We ran DFT-PBEsol on ordered In0.25Ga0.75P (P-4m2) (remark: doubtful) and found that its effective mass of electrons is 0.10 m0.

When the iron nickel silicide Fe2Ni9Si (P4/mmm) is calculated with DFT-PBEsol, the average volume per atom is 10.5 Å^3/atom.

We ran RS-DDH on C4H10N4S2 (P-1) (4 GPa) and found that its computed smallest direct gap is 5.598 eV.

We ran DFT-PBEsol on MoGa6 (Fm-3m) (remark: doubtful) and found that its mass density is 7.295 g/cm^3, its avg. NN distance rNN is 2.746 angstrom, its a-axis length is 7.765 angstrom and its average nearest-neighbor distance at the 10-coordinate Ga site is 2.746 angstrom.

We ran PET-OMat-S (machine-learned potential) on the indium gallium yttrium nitride In2GaYN4 (Amm2) and found that its E_form is -0.41 eV atom⁻¹.

When Si4CSn3 (Pmm2) is calculated with GFN1-xTB (tight binding) (remark: without LO-TO splitting), the highest phonon wavenumber at q = 0 (without LO–TO splitting) is 632 cm-1.

When γ-Ta2Ba4O9 (P63/m) is calculated with DFT-HSE06, the computed band gap is 5.34 eV.

When the lanthanum iridium gallium silicide LaIrGaSi (Cmcm) is calculated with DFT-PBEsol, the average volume per atom is 19.8 Å^3/atom.

When FeCo2Ga intermetallic (Fm-3m) (4.5 GPa) is calculated with SevenNet-0 (machine-learned potential), the average volume per atom is 11.4 Å^3/atom. When FeCo2Ga (Fm-3m) at ambient pressure is measured, the volume is 11.80 Å³/atom (diffraction).

We ran DD-r2SCANH on Rb2SiSb2 (Ibam) (+0.5% (010) biaxial strain) and found that its computed band gap is 1.55 eV.

We ran DFT-r2SCAN on Mn2CuGeO6 (R3) and found that its mass density is 5.739 g/cm^3, its avg. NN distance rNN is 1.905 angstrom, its a-axis length is 4.958 angstrom, its unit-cell parameter c is 13.95 angstrom and its average nearest-neighbor distance at the 6-coordinate Cu site is 2.147 angstrom.

We ran DFT (LDA) on Ir7Al intermetallic (Fm-3m) and found that its DOS within ~0.2 eV of EF is 0.793 states/eV per atom.

When AuZnAs (P-42m) is calculated with DFT-r2SCAN, the average volume per atom is 19.3 Å^3/atom.

We ran DFT-PBEsol on Na3BrI2 (Cm) (Cm atomic arrangement with 50% mixed pairs) and found that its ΔE relative to the Imm2 configuration is 1.672 meV per atom.

When the magnesium copper zinc oxide MgCuZn2O4 (I-42m) (2 GPa) is calculated with DFT-PBEsol, the average volume per atom is 11.6 Å^3/atom.

When SnSi5C6 (P-4m2) is calculated with GFN1-xTB (tight binding), the vt (polycrystal) is 5.570 km s⁻¹ and the elastic-constant Debye temperature TD is 812.7 K.